DFT results

Compound; Space group; System; Functional; Result; observed
tetragonal niobium phosphide; I41md, No. 109; Si_P defect, 1 out of 18; DFT (PBEsol); "cell parameter a 3.327 Å; unit-cell edge length c 11.29 Å; average nearest-neighbor distance at the 6-coordinate dopant site 2.560 Å; relative variation of the volume per atom 0.334 %"; -
tetragonal palladium sulfide; P42/mmc, No. 131; -; DFT (r2SCAN); "cell parameter a 3.497 Å; unit-cell edge length c 6.163 Å; volumetric mass density 6.103 g/cm3; average distance from each atom to its closest neighbor 2.330 Å; mean bond length at the Pd site for 4-fold coordination 2.330 Å"; PdS (P42/m): density = 6.6 g/cm³ (298 K)
monoclinic intermetallic Pt3Pd2; C2/m, No. 12; -; DFT (PBEsol); "cell parameter a 8.687 Å; unit-cell edge length b 3.895 Å; unit-cell edge length c 6.151 Å; volumetric mass density 17.94 g/cm3; average distance from each atom to its closest neighbor 2.740 Å; lattice parameter β (conventional cell) 134.8 deg"; -
rhombohedral ordered Mg0.5Hg0.5Se0.5Te0.5; R3m, No. 160; -; DFT (r2SCAN); "cell parameter a 4.448 Å; unit-cell edge length c 21.68 Å; volumetric mass density 5.787 g/cm3; average distance from each atom to its closest neighbor 2.692 Å; shortest nearest-neighbor distance 2.640 Å"; -
trigonal intermetallic WMo2; P-3m1, No. 164; Zr_W defect, 16.7% Zr doping; DFT (r2SCAN); "cell parameter a 4.489 Å; unit-cell edge length c 2.756 Å; average nearest-neighbor distance at the 8-coordinate dopant site 2.790 Å; relative variation of the volume per atom 1.540 %"; -
hexagonal ordered Ge1.5Si1.5N4; P-6, No. 174; Ga_Ge defect, 1 out of 6; DFT (PBEsol); "cell parameter a 7.860 Å; unit-cell edge length c 2.995 Å; average nearest-neighbor distance at the 4-coordinate dopant site 1.882 Å; relative variation of the volume per atom 0.900 %"; -
monoclinic ordered Ga0.5In0.5P; C2/m, No. 12; As_P defect, 1 out of 18; DFT (PBE); "cell parameter a 6.565 Å; unit-cell edge length b 3.778 Å; unit-cell edge length c 6.609 Å; average nearest-neighbor distance at the 6-coordinate dopant site 2.759 Å; relative variation of the volume per atom 0.704 %"; -
trigonal hafnium tantalum selenide Hf2TaSe6; P-3m1, No. 164; -; rev-vdW-DF2; "cell parameter a 3.649 Å; unit-cell edge length c 18.53 Å"; -
Ga4AsSb3; R3m; S substituting for As, 1 in 4; DFT (PBE); "cell parameter a 4.337 Å; unit-cell edge length c 42.10 Å; average nearest-neighbor distance at the 4-coordinate dopant site 2.591 Å; relative variation of the volume per atom 0.451 %"; -
alpha-tin monoxide; P4/nmm, No. 129; -; PBE+D3(BJ); "cell parameter a 3.841 Å; unit-cell edge length c 4.742 Å"; a = 3.81 Å (tP4)
monoclinic intermetallic W2Mo5; C2/m, No. 12; -; DFT (PBE); "cell parameter a 9.514 Å; unit-cell edge length b 4.474 Å; unit-cell edge length c 5.252 Å; volumetric mass density 12.65 g/cm3; average distance from each atom to its closest neighbor 2.739 Å; lattice parameter β (conventional cell) 95.69 deg"; -
C15 ZrV2; -; Sc_Zr defect, 1 out of 8; DFT (r2SCAN); "cell parameter a 7.363 Å; average nearest-neighbor distance at the 16-coordinate dopant site 3.161 Å; relative variation of the volume per atom 1.102 %"; -
fergusonite yttrium niobate; -; Zr_Nb defect, 1 out of 4; DFT (r2SCAN); "cell parameter a 7.133 Å; unit-cell edge length b 10.95 Å; unit-cell edge length c 5.134 Å; average nearest-neighbor distance at the 4-coordinate dopant site 2.017 Å; relative variation of the volume per atom 0.768 %"; -
trigonal ordered InTe0.25Se0.5S0.25; P3m1, No. 156; -; PBE+D3(BJ); "cell parameter a 4.060 Å; unit-cell edge length c 16.69 Å"; -
trigonal K2As2SnS6; P-3, No. 147; -; DFT (LDA); "cell parameter a 6.598 Å; unit-cell edge length c 7.050 Å; volumetric mass density 3.368 g/cm3; average distance from each atom to its closest neighbor 2.449 Å; mean bond length at the As site for 3-fold coordination 2.273 Å"; "a = 6.717, c = 7.204 Å (293 K, diffraction); K2As2SnS6 (phase not stated): density = 3.18 g/cm³ (calculated from X-ray cell)"
cubic dititanium carbide; Fd-3m, No. 227; -; DFT (PBE); cell parameter a 8.636 Å; a = 8.6 Å (ordered carbon vacancies, 33 at.% C)
orthorhombic iridium platinum silicide IrPtSi2; Pmn21, No. 31; -; DFT (r2SCAN); "cell parameter a 3.549 Å; unit-cell edge length b 5.449 Å; unit-cell edge length c 6.051 Å; volumetric mass density 12.59 g/cm3; average distance from each atom to its closest neighbor 2.403 Å; shortest nearest-neighbor distance 2.403 Å"; -
silicon phosphide; -; C_P defect (site 2 of 3) in a sheet, 1 out of 18; DFT (PBE); "cell parameter a 3.514 Å; unit-cell edge length b 20.48 Å; thickness excluding van der Waals radii 4.725 Å; average nearest-neighbor distance at the 3-coordinate dopant site 1.851 Å; relative variation of the area per atom -1.027 %"; -
trigonal barium cadmium phosphide BaCd2P2; P-3m1, No. 164; Ge_P defect, 1 out of 12; DFT (PBE); "cell parameter a 4.462 Å; unit-cell edge length c 7.638 Å; average nearest-neighbor distance at the 4-coordinate dopant site 2.739 Å; relative variation of the volume per atom 0.773 %"; -
monoclinic Ta3Ge4Si2; C2, No. 5; -; DFT (PBEsol); "cell parameter a 4.881 Å; unit-cell edge length b 8.472 Å; unit-cell edge length c 6.681 Å; volumetric mass density 10.69 g/cm3; average distance from each atom to its closest neighbor 2.614 Å; lattice parameter β (conventional cell) 90.08 deg"; -
tetradymite-type Bi2Se2Te; -; Sb_Te defect, 1 out of 7; PBE+D3(BJ); "cell parameter a 4.227 Å; unit-cell edge length c 28.97 Å; average nearest-neighbor distance at the 6-coordinate dopant site 3.164 Å; relative variation of the volume per atom -0.869 %"; -
CuAu-ordered GaP0.5As0.5; -; Sb_As defect, 1 out of 8; DFT (PBEsol); "cell parameter a 3.940 Å; unit-cell edge length c 5.580 Å; average nearest-neighbor distance at the 4-coordinate dopant site 2.569 Å; relative variation of the volume per atom 1.546 %"; -
cubic perovskite KZnF3; Pm-3m; -; DFT (PBE); "cell parameter a 4.132 Å; volumetric mass density 3.800 g/cm3; average distance from each atom to its closest neighbor 2.237 Å; mean bond length at the Zn site for 6-fold coordination 2.066 Å"; a = 4.055 Å (cubic perovskite, X-ray diffraction), density = 4.02 g/cm³ (perovskite)
trigonal Ga3Al3P2As4; P3m1, No. 156; -; DFT (PBEsol); "cell parameter a 3.959 Å; unit-cell edge length c 19.39 Å"; -
Ba3Sc2O6; I4/mmm; -; DFT (PBEsol); "cell parameter a 4.121 Å; unit-cell edge length c 21.17 Å; volumetric mass density 5.524 g/cm3; average distance from each atom to its closest neighbor 2.195 Å; shortest nearest-neighbor distance 1.948 Å"; -
matlockite-type SrFCl; -; -; DFT (r2SCAN); "cell parameter a 4.128 Å; unit-cell edge length c 6.981 Å"; a = 4.126, c = 6.958 Å (diffraction)
Al3In; I4/mmm; Cd substituting for Al (site 2 of 2), 1 in 24; DFT (PBEsol); "cell parameter a 4.178 Å; unit-cell edge length c 8.611 Å; average nearest-neighbor distance at the 12-coordinate dopant site 3.017 Å; relative variation of the volume per atom 1.068 %"; -
orthorhombic yttrium scandium indium nitride YScInN3; Imm2, No. 44; -; DFT (PBE); "cell parameter a 3.343 Å; unit-cell edge length b 4.745 Å; unit-cell edge length c 9.933 Å; volumetric mass density 6.128 g/cm3; average distance from each atom to its closest neighbor 2.308 Å; shortest nearest-neighbor distance 2.264 Å"; -
SnCSi14; P-42m; -; DFT (PBEsol); "cell parameter a 5.368 Å; unit-cell edge length c 10.66 Å"; -
trigonal copper(I) iodide; P3m1, No. 156; -; PBE+D3(BJ); "cell parameter a 4.077 Å; unit-cell edge length c 21.23 Å; volumetric mass density 6.208 g/cm3; average distance from each atom to its closest neighbor 2.592 Å; average spacing between adjacent layers 7.077 Å"; CuI (F-43m): density = 5.63 g/cm³ (298 K)
monoclinic ordered Sb2Se0.5Te2.5; Cm, No. 8; -; DFT (PBEsol); "cell parameter a 19.94 Å; unit-cell edge length b 4.229 Å; unit-cell edge length c 7.326 Å; volumetric mass density 6.521 g/cm3; average distance from each atom to its closest neighbor 2.961 Å; lattice parameter β (conventional cell) 97.07 deg"; -
trigonal GeSi4C; P3m1, No. 156; -; DFT (r2SCAN); "cell parameter a 3.656 Å; unit-cell edge length c 9.017 Å"; -